Calculated properties

1. GeSi2 in P3m1: LDA atomic volume 20.5 Å³/atom
2. gold in I4/mmm, tetragonal: EAM (force field) (remark: doubtful) atomic volume 17.0 Å³/atom; vs expt.: Au (Fm-3m): volume 16.96 Å³/atom (diffraction)
3. In2CS in P3m1, trigonal: MACE-MPA-0 (machine-learned potential) atomic volume 21.0 Å³/atom
4. vanadium aluminium carbide MAX phase in P6_3/mmc, hexagonal: MACE-MPA-0 (machine-learned potential) atomic volume 12.1 Å³/atom
5. Zn2Cd2SeTe3 in R3m, -2.4% biaxial strain in the (0001) plane: PBE atomic volume 30.3 Å³/atom
6. InGa2PBi2 in I-4m2, tetragonal: MACE-MPA-0 (machine-learned potential) (remark: doubtful: it relaxed to a cell whose proportions differ from the given one's by over 8%) atomic volume 30.3 Å³/atom
7. ZrHfMoSi6 in P2: PBE atomic volume 15.4 Å³/atom
8. Cu2AgNi in P2, monoclinic, +1.5% isotropic strain within the (001) plane: PBEsol atomic volume 12.7 Å³/atom
9. Cr4RbF13 in I-4, tetragonal: PBE+U atomic volume 14.6 Å³/atom
10. NiRuSi2 in P2_1, monoclinic, [001] axis strained uniaxially by -2%: MACE-MPA-0 (machine-learned potential) atomic volume 12.1 Å³/atom
11. ZrHfO4 in I-4m2, -1.5% biaxial strain in the (001) plane: PET-MAD-S 1.6 (machine-learned potential) atomic volume 14.1 Å³/atom
12. MgSrH4 in P4/mmm, tetragonal: PET-MAD-S 1.6 (machine-learned potential) atomic volume 12.3 Å³/atom